{"compound": "Sr2Ta2O7", "space_group": "Cmcm", "method": "r2SCANh", "atomic volume [Å³/atom]": 14, "measured": "Sr2Ta2O7 (Cmc21): volume = 13.84 Å³/atom (diffraction)"}
{"compound": "CaAlF5", "space_group": "C222_1, #20", "method": "r²SCAN", "atomic volume [Å³/atom]": 12, "measured": "CaAlF5 (C2/c): volume = 13.09 Å³/atom (diffraction)"}
{"compound": "LaMnPO", "space_group": "P4/nmm, #129", "method": "r²SCAN", "atomic volume [Å³/atom]": 18}
{"compound": "LaVO3", "space_group": "Pnma", "method": "r2SCAN+U", "atomic volume [Å³/atom]": 12, "measured": "volume = 12.11 Å³/atom (diffraction)"}
{"compound": "BaHg2Sn2", "space_group": "P4/nmm, #129", "method": "r²SCAN", "atomic volume [Å³/atom]": 30}
{"compound": "TlAg2AsSe4", "space_group": "I-42m, #121", "method": "r2SCAN+rVV10", "atomic volume [Å³/atom]": 26}
{"compound": "RbAgTe", "space_group": "P6_3/mmc, #194", "method": "GGA-PBE", "atomic volume [Å³/atom]": 36}
{"compound": "LiLu2TaO6", "space_group": "R3, #146", "method": "r2SCANh", "atomic volume [Å³/atom]": 12}
{"compound": "ordered Th3In0.5Al0.5", "space_group": "Fm-3m, #225", "method": "r²SCAN", "atomic volume [Å³/atom]": 30}
{"compound": "In2Pa(PF6)F6", "space_group": "R-3, #148", "method": "r²SCAN", "atomic volume [Å³/atom]": 16}
{"compound": "Ag3NbTe4", "space_group": "P-43m, #215", "method": "r²SCAN", "atomic volume [Å³/atom]": 33}
{"compound": "RbCr3O8", "space_group": "C2/m, #12", "method": "r²SCAN", "atomic volume [Å³/atom]": 16}
{"compound": "ThUCu2Ga6", "space_group": "P4mm, #99", "method": "GGA-PBE", "atomic volume [Å³/atom]": 19}
{"compound": "RbCdIn2P3", "space_group": "P42/mmc", "method": "r²SCAN", "atomic volume [Å³/atom]": 28}
{"compound": "Sr2CoTaO6", "space_group": "Fm-3m, #225", "method": "r2SCAN+U", "atomic volume [Å³/atom]": 12}
{"compound": "Co6IrPd", "space_group": "P-6m2, #187", "method": "r²SCAN", "atomic volume [Å³/atom]": 12}
{"compound": "Ta2RuB2", "space_group": "P4/mbm, #127", "method": "r²SCAN", "atomic volume [Å³/atom]": 12}
{"compound": "Fe2O3", "space_group": "C2/m, #12", "method": "r²SCAN", "atomic volume [Å³/atom]": 11, "measured": "Fe2O3 (R-3c): volume = 10.09 Å³/atom (diffraction)"}
{"compound": "GdWO4Br", "space_group": "C2/m, #12", "method": "r2SCAN+rVV10", "atomic volume [Å³/atom]": 18}
{"compound": "ScFe4P2", "space_group": "P4_2/mnm, #136", "method": "r²SCAN", "atomic volume [Å³/atom]": 13}
{"compound": "orthorhombic NaMnO2", "method": "HSE", "atomic volume [Å³/atom]": 11, "measured": "volume = 10.84 Å³/atom (diffraction)"}
{"compound": "WOs5B2", "space_group": "P-6m2, #187", "method": "r²SCAN", "atomic volume [Å³/atom]": 12}
{"compound": "Cs2LiAl3F12", "space_group": "R-3m, #166", "method": "GGA-PBE", "atomic volume [Å³/atom]": 14, "measured": "volume = 13.71 Å³/atom (diffraction)"}
{"compound": "Li2AgSb", "space_group": "F-43m", "method": "r2SCAN+rVV10", "atomic volume [Å³/atom]": 18, "measured": "volume = 17.83 Å³/atom (diffraction)"}